Computed values

Q: What does DFT-PBEsol give for Nb2InO6 in C2/m (at 8 GPa)?
A: The average volume per atom is 12 Å³/atom.

Task: estimate the DFT-r2SCAN result for Ba2ScBiN6 in P4/mmm (+1.6% uniaxial strain along [110]).
Answer: average volume per atom 16 Å³/atom

Task: estimate the DFT-PBEsol result for Ba2HfMoO6 in Fm-3m.
Answer: average volume per atom 14 Å³/atom

Task: estimate the DFT-HSE06 result for GaAlB2As4 in P1.
Answer: average volume per atom 18 Å³/atom

Task: estimate the HISS+SOC result for RbAg2AuSe2 in C2/m.
Answer: average volume per atom 32 Å³/atom

Q: What does DFT-PBEsol give for In5AlP5Sb in Pmm2 (+2% uniaxial strain along [100])?
A: The average volume per atom is 26 Å³/atom.

Task: estimate the DFT-PBEsol result for Rb2Pt3S4 in Fmmm (-1% biaxial strain in the (001) plane).
Answer: average volume per atom 24 Å³/atom
Measurements on unstrained Rb2Pt3S4 (Fmmm) find a volume of 25.59 Å³/atom (diffraction).

Task: estimate the rev-vdW-DF2 result for NiGeO2 in P4/nmm.
Answer: average volume per atom 13 Å³/atom

Task: estimate the DFT-PBEsol result for InAl5P2As4 in P3m1 (at 1.5 GPa).
Answer: average volume per atom 22 Å³/atom

Task: estimate the DFT-PBEsol result for Sc7Fe2Te2 in Imm2.
Answer: average volume per atom 20 Å³/atom

Q: What does PET-MAD-S 1.6 (machine-learned potential) give for TaTiNb5Pd in Immm (-2.4% uniaxial strain along [100])?
A: The average volume per atom is 17 Å³/atom.

Task: estimate the DFT-r2SCAN result for NbCu2Al6 in Fmmm.
Answer: average volume per atom 15 Å³/atom

Q: What does DFT-r2SCAN give for CaYPd4Si2P2 in P4mm (+2% uniaxial strain along [110])?
A: The average volume per atom is 17 Å³/atom.

Task: estimate the DFT-HSE06 result for Mg6Pd2AlGa in Pmm2.
Answer: average volume per atom 19 Å³/atom

Task: estimate the DFT-r2SCAN result for Ti4VGe3 in I4/mcm (-2.4% uniaxial strain along [110]).
Answer: average volume per atom 15 Å³/atom

Task: estimate the DFT-HSE06 result for NbCoNO in P4/nmm.
Answer: average volume per atom 9 Å³/atom

Task: estimate the r2SCAN+D3(BJ) result for C4H9NO2Se in P-1.
Answer: average volume per atom 9 Å³/atom

Task: estimate the MACE-MPA-0 (machine-learned potential) result for Zn9Ni2Au in P4/mmm.
Answer: average volume per atom 14 Å³/atom

Task: estimate the DFT-PBEsol result for Ge4SPoTe2 in Fmm2 (+2.4% biaxial strain in the (001) plane).
Answer: average volume per atom 26 Å³/atom

Q: What does SG4 give for niobium(II) sulfide in P-6m2 (+1.5% biaxial strain in the (0001) plane)?
A: The average volume per atom is 15 Å³/atom.
Experiment gives unstrained NbS (P-6m2) a volume of 15.55 Å³/atom (diffraction).

Task: estimate the DFT-PBEsol result for MoPt7 in I4/mmm.
Answer: average volume per atom 15 Å³/atom

Q: What does MACE-MPA-0 (machine-learned potential) give for InAlS3 in R3c (+1% biaxial strain in the (0001) plane)?
A: The average volume per atom is 20 Å³/atom.

Task: estimate the HSE12s+SOC result for Pt5Al3 in Cmmm.
Answer: average volume per atom 14 Å³/atom

Q: What does DFT-PBEsol give for ZrSnSe2S2 in P-4 (at 1.5 GPa)?
A: The average volume per atom is 27 Å³/atom.

Task: estimate the DFT-PBEsol result for Na2SeO4 in Cmcm.
Answer: average volume per atom 14 Å³/atom
Experimentally, Na2SeO4 (Fddd) has a volume of 13.94 Å³/atom (diffraction).

Task: estimate the DFT-PBEsol result for FeNi4Zn3 in P4/mmm (+1% biaxial strain in the (001) plane).
Answer: average volume per atom 11 Å³/atom

Task: estimate the DFT-PBEsol result for B2Al5As4Sb3 in R3m.
Answer: average volume per atom 23 Å³/atom

Q: What does r2SCAN+D3(BJ) give for HfVSn2S8 in P3m1 (+1% biaxial strain in the (0001) plane)?
A: The average volume per atom is 22 Å³/atom.

Q: What does PET-OMat-S (machine-learned potential) give for BeHg4Se3S2 in Imm2 (at 2 GPa)?
A: The average volume per atom is 25 Å³/atom.

Task: estimate the DFT (LDA) result for MgAg2Zn in P4/mmm.
Answer: average volume per atom 16 Å³/atom
In experiments on MgAg2Zn (Fm-3m), the volume is 16.78 Å³/atom (diffraction).

Q: What does DFT-r2SCAN give for Ga4As3F3 in Cm?
A: The average volume per atom is 19 Å³/atom.

Task: estimate the SevenNet-0 (machine-learned potential) result for Mg4RhPd2Ag in R-3m (+3% biaxial strain in the (11-20) plane).
Answer: average volume per atom 17 Å³/atom